Co5Pd4Ni (#156), +2% strain applied along the [1-100] axis
functional: EAM (force field)
energy relative to the unstrained structure: 2.532 meV atom⁻¹
axial stress under uniaxial loading (tensile positive): 3.159 GPa

HfZr3Sb2P2 (#156)
functional: PET-OMAD-S (machine-learned potential)
remark: without LO-TO splitting
highest-frequency Γ mode without LO–TO splitting: 382 1/cm

rhombohedral barium bismuth oxide
functional: r²SCAN
V/N: 16.6 Å³/atom
measured: volume = 16.52 Å³/atom (diffraction)

Ni3B2 (Immm)
functional: GGA-PBEsol
lowest zone-center optical phonon frequency (negative if imaginary): 194.7 1/cm

Nb3GeO6 (#182), at the lattice parameters of Nb3SnO6
functional: GGA-PBEsol
calculated energy gap: 0.00 eV

RhNi2Cu2Al5 (#99)
functional: GGA-PBEsol
DOS within ~0.2 eV of E_F: 0.352 states/eV per atom

Ga2Al2As3Sb (#160)
functional: GFN1-xTB (tight binding)
remark: without LO-TO splitting
highest-frequency Γ mode without LO–TO splitting: 390 1/cm

Sr4Hf3O10 (#139), at 15 GPa
functional: r²SCAN
conduction-band effective mass: 0.47 m0

V5Pd (#123)
functional: PET-OMAD-S (machine-learned potential)
stiffness matrix element C44: 25.51 GPa
Poisson's ratio from the Hill-averaged bulk and shear moduli: 0.405
longitudinal acoustic velocity (polycrystalline average): 5.541 km s⁻¹
transverse elastic wave velocity in the polycrystal: 2.211 km s⁻¹
θ_D from elastic constants: 315.4 K

ZnSnBi2 (#59), +2% [001] uniaxial strain, lateral dimensions fixed
functional: HSE06
calculated energy gap: 0.00 eV

Pt3Cu2Al (Cmmm)
functional: EAM (force field)
remark: doubtful: it relaxed to a cell whose proportions differ from the given one's by over 8%
V/N: 13.6 Å³/atom

LuBiO3 (R3c)
functional: HSE06
Hill-averaged shear modulus G_H: 35.74 GPa
Young's modulus E in the Hill approximation: 81.61 GPa
stiffness matrix element C11: 117.6 GPa
stiffness matrix element C12: 37.43 GPa
stiffness matrix element C13: -1.67 GPa
stiffness matrix element C33: 66.06 GPa